ScBiFe2O6 [R3, rhombohedral], ferromagnetic by DFT (r2SCAN) => V/N 11.8 Å³/atom
Sc3Hf2ZrRu3Ir3 [Imm2, orthorhombic] by DFT (r2SCAN) => V/N 16.8 Å³/atom
Hf3TiFe4 [P4/mmm] by DFT (r2SCAN) => V/N 14.6 Å³/atom
Pt7Co [I4/mmm, tetragonal] by DFT-PBEsol (remark: not the ground state) => V/N 14.6 Å³/atom
Ta5Ga3 [I4/mcm], +1.6% biaxial strain in the (110) plane by DFT-PBEsol => V/N 16.8 Å³/atom
Ge5S2SeTe2 [R-3m, rhombohedral] by DFT-PBEsol => V/N 22.1 Å³/atom
Sr2TiRuO6 [P4/mmm, tetragonal], ordered P4/mmm structure with 33% unlike-atom pairs by DFT (r2SCAN) => V/N 12.0 Å³/atom
strontium chromate [Pnma, orthorhombic] by DFT-PBEsol => V/N 13.8 Å³/atom; vs lab value: SrCrO4 (P21/c): volume = 14.26 Å³/atom (diffraction)
In5Ga3Te4Se4 [P3m1, trigonal], external pressure of 2 GPa by rev-vdW-DF2 => V/N 29.1 Å³/atom
MgSn2ZnO4 [Imm2, orthorhombic] by vdW-DF-cx => V/N 16.9 Å³/atom
keatite (silica) by non-SCC DFTB (tight binding) => V/N 13.4 Å³/atom; vs lab value: volume = 13.22 Å³/atom (293 K, diffraction)
oxygen [P41212, tetragonal], external pressure of 4 GPa by PBEsol+D3 => V/N 12.6 Å³/atom
Li2WF6 [P-31c, trigonal] by PET-MAD-S 1.6 (machine-learned potential) => V/N 11.1 Å³/atom
ZnAl2B6 [P63/mmc, hexagonal] by DFT (r2SCAN) => V/N 8.6 Å³/atom
TiSn3S4Se4 [Pm], +1.5% uniaxial strain along [010] by rev-vdW-DF2 => V/N 24.2 Å³/atom
TaW2Ti4Cu2 [C2/m, monoclinic] by DFT-PBEsol => V/N 15.2 Å³/atom